| crystal | symmetry | method | result | lab value |
|---|---|---|---|---|
| La₄Sn₂BrCl₃ | P3m1 | HSE06 | calculated E_gap 0.46 eV | - |
| KNiCoF6 | P2/m | r2SCAN linear response, mean field | mean-field T_N from linear-response exchange constants 487 K | - |
| Zr₂HgGe₂Te₂ | I4/mmm | r2SCAN | shear modulus μ 26 GPa; tensile modulus 63 GPa | - |
| CaVSiO₅ | Cc | r2SCAN+U | mean atomic volume 11.3 A^3/atom | - |
| KLiMgSi | F-43m | r2SCAN | mean atomic volume 21.2 A^3/atom | - |
| K2Na2SiSe4 | Ccc2 | r2SCAN+rVV10 | mass per unit volume 3.03 g/cm^3; cohesive energy per atom 3.33 eV/atom | - |
| LiMgGaH₆ | P1 | PBEsol | mass per unit volume 1.92 g/cm^3 | - |
| spinel magnesium scandium selenide | - | an optimally tuned hybrid (PBE-based, with a spin-orbit correction) | calculated lowest direct band gap minus fundamental band gap from the optimally tuned hybrid 0.00 eV | - |
| K₃P (potassium phosphide) | P6₃/mmc | r2SCAN | ΔHf -0.35 eV/atom | - |
| NiHg | Pm-3m | PBEsol | net magnetic moment μ 0.00 Bohr magnetons per atom | - |
| LiPbBr₃ | Pnma | r2SCAN+rVV10 | mean atomic volume 26.4 A^3/atom | - |
| Mn₂Sb₂O₅ | C2 | r2SCAN+U | mean atomic volume 17.8 A^3/atom | - |
| MnGa₂Se₄ (manganese gallium selenide) | I4̄ | r2SCAN | mean atomic volume 25.2 A^3/atom | volume 24.76 Å³/atom (diffraction) |
| RaRu₂O₆ | P3̄1m | r2SCAN linear response | magnon bandwidth from linear-response theory 208 meV; θCW (linear response) -933 K; spin-wave velocity (linear response) 74.0 km s⁻¹ | - |
| Zr₂In | Cmmm | r2SCAN | largest local moment 0.47 μ_B; μ_0M_s 0.13 T; magnitude of the spin polarization at the Fermi level 37 %; FM stabilisation energy against the most favourable competing order 5 meV per magnetic atom | - |
| ThRu₃Si₂ | P6/mmm | r2SCAN | ΔHf -0.77 eV/atom | - |